Calculated properties

DFT (r2SCAN) gives Pa2GeS [R-3m] a K_0 of 125 GPa.

r2SCAN+rVV10 gives MnTe [F-43m] a K_0 of 42 GPa. As measured, MnTe (F-43m) has a bulk modulus of 37 GPa (film, from Brillouin-scattering elastic constants).

DFT (r2SCAN) predicts that Ti4MnInGaAl [Pmmm] has a K_0 of 103 GPa.

r2SCAN+U+rVV10 gives alpha-NaFeO2 [R-3m] a K_0 of 132 GPa.

DFT (r2SCAN) gives Ni12Ga7GeAs4 [P1] a K_0 of 141 GPa.

DFT (r2SCAN) gives ScRhP [P-62m] a K_0 of 176 GPa.

DFT (r2SCAN) gives Co4ZnGa3 [Im-3m] a K_0 of 161 GPa.

DFT (r2SCAN) gives Lu2WRu6Sn3 [Immm] a K_0 of 198 GPa.

DFT (PBEsol) predicts that MoPd15Be16 [Fm-3m] has a K_0 of 193 GPa.

DFT (r2SCAN) gives CoRuAs4 [P2/m] a K_0 of 149 GPa.

DFT (r2SCAN) gives V2MnH6 [I4/mmm] a K_0 of 109 GPa.

DFT (r2SCAN) predicts that W7Mo [R-3m] has a K_0 of 315 GPa.